Computed values

Crystal; Symmetry; lab value; Theory; Atomic volume [Å3/atom]
Ta2Fe5GaB2; #127; -; r2SCAN meta-GGA; 11
Ce2PaS6; Immm; -; r2SCAN meta-GGA; 24
Ba4SiI3; #13; -; r2SCAN+rVV10; 43
C18H48Si4Sn; R3; -; r2SCAN+rVV10; 9
Ba2Cu6GaSi; #166; -; r2SCAN meta-GGA; 19
Nb2Co2Al; #127; -; r2SCAN meta-GGA; 15
Rb2KPuF6; P21/c; -; r2SCAN meta-GGA; 21
Ni8Ge2B3; #59; volume 10.26 Å³/atom (diffraction); r2SCAN meta-GGA; 10
SrNiPdGe2; #119; -; r2SCAN meta-GGA; 19
double perovskite Ba2HoTaO6; -; -; r2SCAN meta-GGA; 15
ScMo; #74; -; r2SCAN meta-GGA; 19
GaTaSe2; P-6m2; -; r2SCAN meta-GGA; 23
Ta3Nb3Sn2; Pmm2; -; r2SCAN meta-GGA; 19
BaAgPuO5; C2/c; -; r2SCAN meta-GGA; 18
Ti2V4Ge3C3; #15; -; r2SCAN meta-GGA; 12
cubic perovskite PbVO3; -; PbVO3 (P4mm): volume 13.49 Å³/atom (293 K, diffraction); r2SCAN+U; 12
ZrPd9Ag2; #123; -; r2SCAN meta-GGA; 16
PbAl2SiO6; #15; -; r2SCAN meta-GGA; 14
Y4GePTe2; #10; -; r2SCAN+rVV10; 27
LiZrIrPb; F-43m; -; r2SCAN meta-GGA; 18
Cr2Rh2N; #166; -; r2SCAN meta-GGA; 12
GeClF; #1; -; r2SCAN+rVV10; 21
Ho2ScIn3Te6; C2/m; -; r2SCAN+rVV10; 32
Ca2MgPt7P3; I-4m2; -; r2SCAN meta-GGA; 17
Rb2Li2PdO4; #12; -; r2SCAN meta-GGA; 13
HoCrBr6; #5; -; r2SCAN+U+rVV10; 30
Na2LaPrS4; #10; -; r2SCAN+rVV10; 25
Mg4Ag3Ga4; #12; -; r2SCAN meta-GGA; 18
SrNiZn; #187; -; r2SCAN meta-GGA; 22
Ca2Fe3B5; #5; -; r2SCAN meta-GGA; 12
Sr2Ni2Zn3; #12; -; r2SCAN meta-GGA; 20
La8Ga2Si; #12; -; r2SCAN meta-GGA; 30